Simulation summary

At the MACE-MPA-0+D3(BJ) (machine-learned potential) level, a sheet of InGaSeTe (two layers, parallel, Se over Te) shows an adhesion energy between the two layers of 0.210 J m⁻².
At the rVV10 level, a 2D form of WSeTe (parallel bilayer, Te-on-W stacking) (remark: doubtful) shows an electron affinity of 4.71 eV.
According to PBEsol, In$_6$PNAs$_4$ [Pmm2] ((2,2) superlattice) has a mass density of 5.681 g/cc, an average nearest-neighbor distance of 2.449 Å, a lattice parameter along the a axis of 4.156 Å, a cell length b of 12.52 Å, a unit-cell parameter c of 11.61 Å and an average nearest-neighbor distance around N (CN = 4) of 2.257 Å.
According to LDA, a 2D form of tantalum disulphide (2L, parallel orientation, S eclipsing S) has a work function Φ of 6.26 eV.
According to PBEsol+D3(BJ), strontium magnesium tetrafluoride [P4/mmm] (remark: doubtful: it includes the strain energy of another functional's geometry) has a heat of formation of -3.76 eV per atom.
According to PET-OMat-S (machine-learned potential), CsRbSe [P4/mmm] ((2,2) superlattice) has a cell volume per atom of 48.0 A^3/atom.
At the PBE level, wurtzite gallium monophosphide shows a cell volume per atom of 20.8 A^3/atom. As measured, GaP (F-43m) has a volume of 20.24 Å³/atom (diffraction).
According to r2SCAN, CoNiTe$_4$ [P-3m1] ((1,1) superlattice) (remark: doubtful: it includes the strain energy of another functional's geometry) has a heat of formation of -0.20 eV per atom.
According to PBE+D3(BJ), a sheet of BiSbSe3 (two layers, turned 180°, Se over Sb) (remark: doubtful) has an ionization energy of 5.34 eV.
At the r2SCAN level, InBNSb [R3m] shows a cell volume per atom of 17.3 A^3/atom.
According to PET-OMat-S (machine-learned potential), Zr$_2$NbNiSi$_4$ [Pm] has a heat of formation of -0.58 eV per atom.
According to r2SCAN, NaAgAuAs [Amm2] ((1,1) superlattice) (remark: doubtful: it includes the strain energy of another functional's geometry) has a heat of formation of -0.26 eV per atom.
At the rSCAN level, MnAlSi [P4/nmm] shows a magnetic moment of 0.61 μB per atom.
According to r2SCAN, SrNaInHg [P4/mmm] (2 + 2 superlattice) has a cell volume per atom of 29.1 A^3/atom.
According to GLLB-SC, HfZrSn$_2$S$_4$Se$_4$ [P3m1] ((1,1) superlattice) has a computed band gap of 1.25 eV.
According to RPBE+D3, a 2D form of BiSbSTe$_2$ (bilayer, 180° twist, Te on top of Te) (remark: doubtful) has an electron affinity of 4.27 eV.